Simulation summary

MACE-MPA-0 (machine-learned potential) run on Hf2N3Nb2 in #44 finished: formation energy = -1.30 eV per atom
LDA run on Cu2LaP2 in #139 finished: volume = 16.0 Å³ per atom
r2SCAN run on Ga2SeTe2 in #9 finished: electron effective mass = 0.31 electron masses
HSE06 run on Mn (manganese) in #166, (0001)-plane biaxial strain: +2%, cell clamped out of plane (remark: without LO-TO splitting) finished: highest zone-center phonon = 278 cm⁻¹
PBEsol run on Ga3PtRh2Sc3 in #189 finished: volume = 16.6 Å³ per atom
PBEsol run on LuNbO4 (lutetium niobate) in #13 finished: calculated band gap = 3.36 eV
SevenNet-0 (machine-learned potential) run on Sc2AuZnSi2 in P-6m2 finished: lowest optical phonon at the zone centre (negative if imaginary) = -84.85 cm⁻¹
HSE06 run on CdMg2Se5Zn2 in #160 finished: calculated smallest direct gap = 2.275 eV, hole mass (harmonic mean over directions) = 0.485 m_e
PET-OMAD-S (machine-learned potential) run on Pd4VW in #123 finished: formation energy = -0.18 eV per atom
GFN1-xTB (tight binding) run on Pb5SSe3Te in #107, under uniaxial strain of -0.75% in the [001] direction finished: volume = 27.1 Å³ per atom
rVV10 run on L12 Cu3Fe in #221 (remark: not the ground state) finished: formation energy = 0.22 eV per atom
PBEsol run on SrTiNiAs2 in I-4m2 (remark: without LO-TO splitting) finished: highest zone-center phonon = 321 cm⁻¹
LDA run on W2Pt in I4/mcm, on the lattice of W2Co finished: calculated band gap = 0.00 eV
HSE06 run on CuIr2Zn in #99, under uniaxial strain of +1.5% in the [100] direction (remark: without LO-TO splitting) finished: highest zone-center phonon = 221 cm⁻¹
PBEsol run on Nb2Zr in #63 finished: bulk modulus = 137 GPa
HISS+SOC run on Au2CsF8Rb in #44 finished: calculated smallest direct gap = 5.989 eV
r2SCAN run on CaO8TeZr2 in #65, (001)-plane biaxial strain: +3%, cell clamped out of plane finished: lowest optical phonon at the zone centre (negative if imaginary) = 86.91 cm⁻¹
HSE06 run on Al5RuTi2 in #65 (remark: doubtful: it includes the strain energy of another functional's geometry) finished: formation energy = -0.52 eV per atom
PBEsol run on HfCuNiAl in F-43m finished: lowest optical phonon at the zone centre (negative if imaginary) = 129.9 cm⁻¹, electron-phonon coupling constant λ = 0.380, electrons' mean free path at 300 K = 5.737 nm
r2SCAN run on Ag2SrZn in #166 finished: resistivity from phonons at 300 K (in the basal plane) = 9.755 μΩ cm, resistivity from phonons at 300 K (along c) = 40.44 μΩ cm, electron-phonon coupling constant λ = 0.453, electrons' mean free path at 300 K = 9.998 nm
r2SCAN run on O5PbTi2 in #59, under 4.5 GPa pressure finished: longest distance from Ti to its first shell of neighbours = 2.012 Å, change in volume = -14.36 %
r2SCAN run on kesterite Cu2ZnSnSe4 in I-4, +1% biaxial strain in the (100) plane, other dimensions held (remark: without LO-TO splitting) finished: highest zone-center phonon = 219 cm⁻¹; vs experimental value: unstrained Cu2ZnSnSe4 (I-4): highest zone-centre phonon 236 cm⁻¹ (powder, Raman)
PET-OMAD-S (machine-learned potential) run on Cu2HgSeSiTe3 in #8, under uniaxial strain of -2.4% in the [100] direction finished: energy relative to the unstrained cell = 2.326 meV/atom, uniaxial stress, positive in tension = -1.209 GPa
MACE-MPA-0 (machine-learned potential) run on Nb4InB2P in P-6m2 finished: shear modulus (Hill average) = 99.05 GPa, Young's modulus (Hill average) = 250.2 GPa, elastic constant C11 = 287.2 GPa, elastic constant C12 = 97.92 GPa, elastic constant C13 = 129.0 GPa, elastic constant C33 = 303.5 GPa
r2SCAN run on Ga4NAs3 in Pmm2, on the lattice of Ga4NP3 (remark: without LO-TO splitting) finished: highest zone-center phonon = 597 cm⁻¹
PBEsol run on Ag5Mg in R32 finished: calculated band gap = 0.00 eV
LDA run on Sr2Hg4AlInSi2 in C2 finished: density of states within about 0.2 eV of the Fermi level = 0.261 states/eV per atom
r2SCAN run on B2CoFe3 in #42 finished: density = 7.638 g/cm³, mean distance to the nearest neighbour = 2.140 Å, lattice constant a = 4.193 Å, lattice constant b = 7.172 Å, lattice constant c = 7.174 Å, mean distance from Fe to its 15 nearest neighbours = 2.489 Å
PBEsol run on HfMo4Sc in #216 finished: formation energy = -0.08 eV per atom
PBEsol run on AuGeAs2 in C2/m, +2% biaxial strain in the (100) plane finished: volume = 20.2 Å³ per atom
PBEsol run on CuInZr6 in #200 finished: formation energy = -0.15 eV per atom
PBEsol run on IrMgRhSc in #216 finished: lowest optical phonon at the zone centre (negative if imaginary) = 146.9 cm⁻¹, electron-phonon coupling constant λ = 0.154, electrons' mean free path at 300 K = 22.39 nm